Calculated properties

CaGaIn (P63/mmc); DFT-r2SCAN (remark: doubtful: it relaxed to a cell whose proportions differ from the given one's by over 8%); cell volume per atom 25 Å3/atom
As₃Ga₇P₂Sb₂ (Cm), at a pressure of 1 GPa; WC; cell volume per atom 23 Å3/atom
Cd₂Te₃Zn (P3m1); DFT-PBEsol; cell volume per atom 32 Å3/atom
C4S6 (P21/c), -1% biaxial strain in the (010) plane; rVV10; cell volume per atom 19 Å3/atom; vs experimental value: unstrained C4S6 (P21/c): volume = 19.62 Å³/atom (293 K, diffraction)
orthorhombic Br₃CsPb (Pnma), +2% uniaxial deformation along [001]; DFT-PBEsol; cell volume per atom 37 Å3/atom; vs experimental value: unstrained Br3CsPb (Pnma): volume = 39.66 Å³/atom (293 K, diffraction)
Nb₂PtS₁₀Sn₂ (P3̄m1), at a pressure of 4 GPa; rev-vdW-DF2; cell volume per atom 19 Å3/atom
Si5GeSn4 (R3m), +0.5% biaxial strain in the (10-10) plane; PET-MAD-S 1.6 (machine-learned potential); cell volume per atom 26 Å3/atom
S₆SeTeTi₄ (P3m1); r²SCAN+rVV10; cell volume per atom 21 Å3/atom
Sb4TeSe3I4 (P3m1); PET-OMAD-S+D3(BJ) (machine-learned potential); cell volume per atom 30 Å3/atom
As₃Be₄Cs (P4/mmm); revTPSS; cell volume per atom 19 Å3/atom
AsTe₄Ti (P2/m); rev-vdW-DF2; cell volume per atom 28 Å3/atom
Co₃Ni₂PdPt₂ (Pmmm), +2.4% uniaxial deformation along [001]; EAM (force field); cell volume per atom 12 Å3/atom
Cu₃InS₄Sr (Ama2); DFT-r2SCAN; cell volume per atom 20 Å3/atom
LiRhSnZr (F4̄3m); MACE-MPA-0 (machine-learned potential); cell volume per atom 17 Å3/atom
pyrite-type O₂Pb (Pa3̄), +2% uniaxial deformation along [111]; DFT (LDA); cell volume per atom 13 Å3/atom; vs experimental value: unstrained O2Pb (P42/mnm): volume = 13.87 Å³/atom (diffraction)
Ge₂NbSi₂Ti (F222); DFT-r2SCAN; cell volume per atom 15 Å3/atom